tetragonal thallium indium diselenide / rVV10 / mean atomic volume: 29.4 Å^3/atom; vs measured: volume = 27.77 Å³/atom (diffraction)
double perovskite barium yttrium tantalate in Fm-3m / revPBE+D3 / mean atomic volume: 15.2 Å^3/atom
pyrite-type MnTe2 in Pa-3 / r2SCAN+rVV10 / mean atomic volume: 27.4 Å^3/atom; vs measured: volume = 27.89 Å³/atom (diffraction)
trigonal BaCu2GeS4 in P3_121 / DFT-PBE / mean atomic volume: 22.1 Å^3/atom; vs measured: BaCu2GeS4 (P31): volume = 21.65 Å³/atom (diffraction)
CsCl-type thallium chloride / vdW-DF3-opt2 / mean atomic volume: 27.6 Å^3/atom; vs measured: volume = 29.68 Å³/atom (diffraction)
marcasite-type iron diselenide in Pnnm / r2SCAN, at 300 K with vibrations / mean atomic volume: 16.6 Å^3/atom; vs measured: volume = 16.52 Å³/atom (198 K, diffraction)
orthorhombic Cs2CdGe3Se8 in P2_12_12_1 / r2SCAN-L / mean atomic volume: 33.0 Å^3/atom; vs measured: volume = 31.10 Å³/atom (293 K, diffraction)
orthorhombic bismuth tantalate / RPBE / mean atomic volume: 14.9 Å^3/atom; vs measured: volume = 13.72 Å³/atom (diffraction)